Calculated properties

When neutral Ge<sub>Se</sub> (next to 3 Sb) in GeSb<sub>2</sub>Se<sub>2</sub>Te<sub>2</sub> (space group No. 160) (28-atom cell, chemical potentials of the pure elements) is calculated with SCAN (remark: doubtful: it includes the strain energy of another functional's geometry), the E<sub>f</sub> is 0.99 eV.
When NiCoFe<sub>2</sub>B<sub>4</sub> (space group No. 6) is calculated with SCAN (remark: doubtful), the average DOS within approximately ±0.4 eV of the Fermi level is 0.427 states/eV per atom, the spin polarization around the Fermi energy is -21.80 % and the maximum local spin moment is 1.484 μB.
We ran rigid-ion Morse (force field) on LiNbO3-type MgTiO3 (space group R3c) and found that its bulk modulus K is 195 GPa. Measurements on MgTiO3 (R-3) find a bulk modulus of 161 GPa (single crystal, high-pressure single-crystal X-ray diffraction).
When I substituting for S in HfSTe (space group P3m1) (1 in 9) is calculated with r2SCAN+D3(BJ), the substitution energy is 1.34 eV.